First-principles data

When Mg2ZnHgSe4 (space group Cm) (+2% uniaxial strain along [100]) is calculated with GGA-PBEsol, the energy relative to the unstrained structure is 1.900 meV atom⁻¹ and the tension-positive uniaxial stress is 1.210 GPa.

We ran mBEEF on Pt2GeSi (space group P4/nmm, No. 129) and found that its density of states within about 0.2 eV of the Fermi energy is 0.172 states/eV per atom.

We ran rVV10 on CF2OS (space group P21/c, No. 14) (-1.5% (010) biaxial strain) and found that its atomic volume is 14.9 Å^3/atom.

When Co3Ag2Cu2 (space group Cm) is calculated with EAM (force field) (remark: without LO-TO splitting), the top zone-centre optical mode is 261 cm⁻¹.

We ran PET-OMat-S (machine-learned potential) on HfCoSn (space group P-62m, No. 189) and found that its E_f is -0.43 eV per atom.

We ran r²SCAN on Co5PdFe2 (space group R3m, No. 160) and found that its density of states within about 0.2 eV of the Fermi energy is 0.774 states/eV per atom, its electron spin polarization in an energy window around EF is -65.20 % and its largest on-site spin moment is 2.997 μ_B.

When MgMo5Se8 (space group F-43m, No. 216) is calculated with HSE, the calculated smallest valence-to-conduction band gap at the same k-point is 0.898 eV.

When C11H8BrN3O (space group P-1, No. 2) (at 1 GPa) is calculated with HSE06+D3, the atomic volume is 10.1 Å^3/atom. Measurements on C11H8BrN3O (P-1) at ambient pressure find a volume of 10.93 Å³/atom (173 K, diffraction).

When Sr2CoH5 (space group I4mm, No. 107) is calculated with LDA, the bulk modulus is 52 GPa.

We ran OFR2 on IrCo3Ag3Cu (space group P-4m2) (remark: doubtful: it includes the strain energy of another functional's geometry) and found that its E_f is 0.41 eV per atom.

We ran r²SCAN on Ga2AlB2As5 (space group Cm, No. 8) (-1% (010) biaxial strain) and found that its cell length a is 19.56 Å, its lattice parameter b is 3.757 Å, its unit-cell parameter c is 5.246 Å, its ρ is 5.029 g/cm³, its average nearest-neighbor distance ⟨dNN⟩ is 2.205 Å and its shortest B–neighbor distance in the first coordination shell is 2.079 Å.

We ran SCAN on FrKLaAgCl6 (space group F-43m) and found that its calculated smallest valence-to-conduction band gap at the same k-point is 4.133 eV.

We ran PET-OMat-S (machine-learned potential) on HfTiSe4 (space group C2, No. 5) (remark: doubtful: it includes the strain energy of another functional's geometry) and found that its E_f is -1.20 eV per atom.

When Sr2PdLi (space group P4/mmm, No. 123) is calculated with r²SCAN, the ρ is 3.860 g/cm³, the average nearest-neighbor distance ⟨dNN⟩ is 3.344 Å, the cell length a is 3.840 Å, the unit-cell parameter c is 8.418 Å and the average nearest-neighbor distance at the 14-coordinate Li site is 3.783 Å.

We ran rVV10 on C12H8N2S4 (space group P-1) and found that its bulk modulus is 19 GPa.

We ran r²SCAN on CaCu2Zn3O6 (space group P31m, No. 157) and found that its calculated energy gap is 0.00 eV.

We ran HSE06+D3(BJ) on SnPt2S3Se3 (space group P3m1, No. 156) (remark: doubtful: it includes the strain energy of another functional's geometry) and found that its E_f is -0.44 eV per atom.

We ran rev-vdW-DF2 on Cl (elemental chlorine) (space group Cmce, No. 64) and found that its harmonic mean of the directional hole effective masses is 3.541 m_0.

We ran EV93 on FePd2Se2 (space group Ibam, No. 72) (uniaxially strained by -2.4% along [010]) and found that its magnetic moment is 0.10 μ_B/atom.

When BiNS2F6 (space group Cmmm, No. 65) is calculated with HSE06+D3, the calculated smallest valence-to-conduction band gap at the same k-point is 3.063 eV.

When SiC (carborundum) (space group P-3m1, No. 164) is calculated with PET-OMAD-S (machine-learned potential), the atomic volume is 10.6 Å^3/atom. In the lab, SiC (R3m) shows a volume of 10.33 Å³/atom (diffraction).

When Mg3MnO4 (space group Pmmm, No. 47) (+1.6% (010) biaxial strain) is calculated with PBEsol+DMFT, the max. long-lived d moment (PM state) is 4.831 μ_B and the largest instantaneous d-electron local moment is 4.848 μ_B.

When Rh2Sn3Pb (space group Fmm2, No. 42) is calculated with HSE, the bulk modulus is 118 GPa.

When C6F8O4 (space group P-1, No. 2) (uniaxially strained by -1.5% along [100]) is calculated with B3PW91, the calculated energy gap is 4.73 eV.